Computed values

Within r2SCANh, orthorhombic titanium oxide (TiO2) [Pbcn] (constrained to the SnO2 lattice) is found to have a calculated band gap E_g of 3.34 eV. In experiments on TiO2 (Pbcn), the band gap is 3.18 eV (powder, nanostructure, valence-loss EELS and UV-VIS diffuse reflectance).
Within HSE06@PBE, tetragonal cadmium zinc telluride (CdZnTe2) [I-42d] is found to have a calculated band gap E_g of 1.80 eV.
Within HSE06@PBE, a sheet of BiSb5Te9 (+1% uniaxial strain along a shortest lattice vector) is found to have a calculated band gap E_g of 1.01 eV.
marcasite-type FeP2 [Pnnm] was studied in hybrid DFT (HSE06), where its calculated band gap E_g equals 1.66 eV. In the lab, it shows a band gap of 0.37 eV.
orthorhombic CGe2O6 [C222] was studied in PBE0@PBE, where its calculated band gap E_g equals 6.26 eV.
rhombohedral Al3CdGaO8Zn [R3m] (biaxial ε_∥ = -0.75%, (0001) plane) was studied in DFT (LDA), where its calculated band gap E_g equals 2.90 eV.
monoclinic cadmium tin oxide (CdSnO3) [C2/m] was studied in LAK, where its calculated band gap E_g equals 1.46 eV. Experiment gives CdSnO3 (perovskite) a band gap of 3.0 eV.
Within DFT (PBE), tetragonal barium yttrium niobium oxide (Ba2YNbO6) [P4/mmm] (33% unlike-species pairs, P4/mmm ordering) is found to have a calculated band gap E_g of 0.25 eV. In the lab, Ba2YNbO6 (Fm-3m) shows a band gap of 3.8 eV (powder, diffuse reflectance).
Within DFT (LDA), W2MoO9 [Cmmm] (-4.5% biaxial strain in the (010) plane) (remark: doubtful: the gap is so narrow that the bands may be crossed or inverted) is found to have a calculated band gap E_g of 0.13 eV.
orthorhombic tungsten rhenium oxide (WRe3O12) [Pmm2] was studied in DFT (LDA), where its calculated band gap E_g equals 0.00 eV.
orthorhombic Ti-Ta-Co-Al compound TiTaCoAl3 [Amm2] (biaxial ε_∥ = +2.25%, (010) plane) was studied in rSCAN, where its calculated band gap E_g equals 0.00 eV.
Within PBEsol+D3(BJ), rhombohedral Bi2STe2 [R3m] is found to have a calculated band gap E_g of 0.52 eV. As measured, Bi2STe2 (R-3m) has a band gap of 0.22 eV (polycrystal, from the Seebeck coefficient against temperature).
ScTaO4 [Cmc21] was studied in DFT (PBEsol), where its calculated band gap E_g equals 3.39 eV.
rhombohedral lithium gold fluoride (LiAuF6) [R-3] (biaxial ε_∥ = +1.6%, (0001) plane) was studied in HSE06@PBE, where its calculated band gap E_g equals 4.38 eV.
cubic copper aluminum chromium sulfide (CuAlCr4S8) [F-43m] (biaxial ε_∥ = +1.5%, (001) plane) was studied in PBE0, where its calculated band gap E_g equals 2.24 eV.
tetragonal LaOF [P4/nmm] (-3.6% uniaxial strain along [110], other dimensions held) was studied in HSE06@PBE, where its calculated band gap E_g equals 6.79 eV.
GaAlN2 [P3m1] was studied in DFT (PBE), where its calculated band gap E_g equals 2.90 eV.
Within TPSS, hexagonal close-packed Re (at 2.5 GPa) is found to have a calculated band gap E_g of 0.00 eV. In experiments on Re (P63/mmc) at ambient pressure, the band gap is 0 eV (a metal, no gap).
Within DFT (PBE), monoclinic yttrium scandium indium nitride (Y2ScInN4) [C2/m] (+2% (100) biaxial strain, out-of-plane dimension fixed) is found to have a calculated band gap E_g of 0.92 eV.
Within DFT (PBE), monoclinic Al2B3N3P2 [Cm] (at 20 GPa) is found to have a calculated band gap E_g of 0.36 eV.
rock-salt SnSe [Fm-3m] (-0.8% biaxial strain in the (001) plane) was studied in hybrid DFT (HSE06), where its calculated band gap E_g equals 0.27 eV. As measured, unstrained SnSe (Pnma) has a band gap of 0.9 eV (indirect).
Within hybrid DFT (HSE06), monoclinic potassium magnesium tin fluoride (K2MgSnF6) [C2/m] is found to have a calculated band gap E_g of 4.04 eV.
stishovite (O2Si) was studied in hybrid DFT (HSE06), where its calculated band gap E_g equals 7.19 eV. As measured, it has an optical gap of 8.75 eV (single crystal, 290 K, optical absorption threshold).
monoclinic InN4SbSr2 [C2/m] (biaxial ε_∥ = +1.5%, (001) plane) was studied in PBE0@PBE, where its calculated band gap E_g equals 1.96 eV.
Within LAK, In6N5P [Cm] is found to have a calculated band gap E_g of 0.00 eV.
Within DFT (PBE), tetragonal Ta-Nb-Ru compound TaNb2Ru9 [P4/mmm] (-2.4% strain along [110], no Poisson relaxation) is found to have a calculated band gap E_g of 0.00 eV.
Within PBE0@PBE, a two-dimensional crystal of AsSSbTe2 (strained +1% along both in-plane axes) is found to have a calculated band gap E_g of 1.66 eV.
Within hybrid DFT (HSE06), orthorhombic Hg2S2SeSn2Te [Pmm2] is found to have a calculated band gap E_g of 0.00 eV.
CdCuV2O7 [C2] was studied in r2SCANh (remark: doubtful: the step to a band edge, which was taken from another method's bands, may not hold here), where its calculated band gap E_g equals 2.07 eV.
rhombohedral MoN2Si [R-3m] was studied in DFT (PBE), where its calculated band gap E_g equals 0.00 eV.
Within GW (G0W0@PBEsol), MgZn3O4 [P3m1] (+3% uniaxial strain along [0001]) is found to have a calculated band gap E_g of 2.42 eV. In the lab, MgZn3O4 (alloy, P63mc) shows a band gap of 3.83 eV (film, optical absorption).
wurtzite AlN was studied in PW91, where its calculated band gap E_g equals 4.07 eV. Measurements on AlN (P63mc) find a band gap of 6.0 eV (wurtzite, 300 K).